Calculated properties

formula & symmetry & theory & shear elastic modulus [GPa] & modulus of elasticity [GPa] & Poisson's ratio σ & density [g/cm³] & bulk modulus under hydrostatic loading [GPa] & A^U & experiment \\
\hline
LiWCl6 & P1 & r2SCAN+U+rVV10 & 9.2 & 22.9 & 0.24 & 3.58 & 14.5 & 0.65 & - \\
GaIn$_{5}$Ca$_{6}$ & Cmmm & DFT (r2SCAN) & 23.8 & 59.2 & 0.24 & 4.43 & 38.6 & 2.6 & - \\
MnBa$_{3}$O$_{5}$ & I4/mcm & r2SCAN+U & 36.4 & 94.6 & 0.30 & 5.83 & 78.3 & 0.10 & - \\
Ag$_{3}$NaS$_{2}$ & Fd$\bar{3}$m & DFT (r2SCAN) & 12.4 & 33.3 & 0.34 & 5.71 & 34.8 & 0.03 & - \\
ReTm$_{2}$C$_{2}$ & Pnma & DFT (r2SCAN) & 87.1 & 216 & 0.24 & 11.6 & 140 & 0.30 & - \\
Mo$_{2}$W$_{3}$Nb$_{4}$ & P$\bar{3}$m1 & DFT (r2SCAN) & 94.4 & 251 & 0.33 & 12.4 & 243 & 0.39 & - \\
SnMgCa & P$\bar{6}$2m & DFT (r2SCAN) & 37.4 & 87.7 & 0.17 & 3.79 & 44.7 & 0.02 & - \\
Ag$_{2}$NiLa$_{2}$ & C2/m & DFT (r2SCAN) & 16.8 & 45.9 & 0.37 & 7.41 & 58.8 & 0.49 & - \\
Hf2Ni2Ir4B & I4/mmm & DFT (r2SCAN) & 111 & 292 & 0.31 & 16.8 & 261 & 0.13 & - \\
CoZr$_{10}$Sb$_{5}$ & I422 & DFT (r2SCAN) & 60.6 & 155 & 0.28 & 7.59 & 117 & 0.35 & - \\
ilmenite-type cadmium metagermanate & - & DFT (r2SCAN) & 60.6 & 163 & 0.35 & 6.83 & 172 & 1.5 & CdGeO3 (diopside type, C2/c): density = 5.7 g/cm³ (direct density measurement) \\
RuFeZr$_{2}$ & Fm$\bar{3}$m & DFT (r2SCAN) & 65.9 & 174 & 0.32 & 8.37 & 161 & 0.33 & - \\
Fe$_{2}$Ca$_{2}$N$_{3}$ & C2/m & DFT (r2SCAN) & 55.7 & 144 & 0.29 & 4.20 & 114 & 0.68 & - \\
Sm2SiO4Te & Pbcm & DFT (r2SCAN) & 59.0 & 152 & 0.29 & 6.98 & 119 & 0.06 & Sm2SiO4Te (orthorhombic): density = 6.986 g/cm³ (single crystal, calculated from X-ray cell) \\
W$_{3}$ZrCs$_{2}$O$_{12}$ & C2 & DFT (r2SCAN) & 51.9 & 131 & 0.26 & 6.32 & 91.2 & 0.74 & - \\
AuNb$_{5}$Ta$_{2}$ & I4/mmm & DFT (r2SCAN) & 64.3 & 174 & 0.35 & 12 & 192 & 0.01 & - \\
Rh$_{3}$Gd & P6$_{3}$/mmc & DFT (r2SCAN) & 64.9 & 174 & 0.34 & 11.2 & 177 & 0.22 & - \\
Cu$_{2}$K$_{3}$F$_{7}$ & I4/mmm & DFT (r2SCAN) & 22.7 & 60.4 & 0.33 & 3.68 & 58.2 & 0.13 & - \\
IrNb & Pmma & DFT (r2SCAN) & 92.7 & 250 & 0.35 & 14.9 & 272 & 0.53 & IrNb (L1_0, P4/mmm): Young's modulus = 268 GPa, density = 15.2 g/cm³; IrNb (CuAu type, P4/mmm): bulk modulus = 301 GPa \\
CuC$_{3}$N$_{7}$H$_{4}$ & P$\bar{1}$ & r2SCAN+rVV10 & 7.5 & 19.8 & 0.32 & 2.06 & 16.2 & 7.0 & - \\
AuBaTe$_{2}$ & I$\bar{4}$2d & r2SCAN+rVV10 & 8.1 & 23.0 & 0.41 & 7.50 & 40.3 & 10 & - \\
La2SnTe & C2/c & r2SCAN+rVV10 & 28.9 & 73.1 & 0.27 & 6.24 & 52.2 & 2.0 & - \\
LaTiTeO6 & P312 & DFT (r2SCAN) & 52.3 & 139 & 0.33 & 5.44 & 129 & 0.98 & - \\
NiF$_{3}$ (nickel trifluoride) & C2/m & r2SCAN+U+rVV10 & 20.0 & 51.2 & 0.28 & 4.16 & 30.7 & 3.2 & - \\
RuFe$_{8}$Mo$_{3}$ & P3m1 & DFT (r2SCAN) & 89.1 & 231 & 0.30 & 8.97 & 189 & 0.05 & - \\
AuSbO$_{4}$ & C2/c & DFT (r2SCAN) & 23.8 & 59.8 & 0.25 & 6.39 & 36.1 & 3.8 & - \\
Sr(NO$_{3}$)$_{2}$ (strontium nitrate) & Pa$\bar{3}$ & DFT (r2SCAN) & 14.0 & 37.2 & 0.33 & 3.00 & 37.2 & 0.90 & shear modulus = 11.5 GPa (293 K, Hill average of single-crystal elastic constants), Young's modulus = 30.9 GPa (293 K, Hill average of single-crystal elastic constants), Poisson's ratio = 0.347 (293 K, Hill average of single-crystal elastic constants), density = 2.986 g/cm³, bulk modulus = 33.7 GPa (at 293 K) \\
ZnSr$_{2}$P & Amm2 & r2SCAN+rVV10 & 29.4 & 71.7 & 0.22 & 4.12 & 42.9 & 0.23 & - \\
Al$_{4}$Ga$_{3}$AgLa$_{2}$ & P$\bar{4}$m2 & DFT (r2SCAN) & 45.1 & 114 & 0.26 & 5.68 & 78.4 & 0.08 & - \\
Pt$_{4}$LaSr & F$\bar{4}$3m & DFT (r2SCAN) & 56.0 & 149 & 0.33 & 14 & 144 & 0.19 & - \\
Ti5Zn3 & P4/mmm & DFT (r2SCAN) & 53.6 & 140 & 0.31 & 5.68 & 120 & 5.7 & - \\
PtIrFeTa & Pmmm & DFT (r2SCAN) & 142 & 360 & 0.27 & 17.8 & 261 & 0.55 & - \\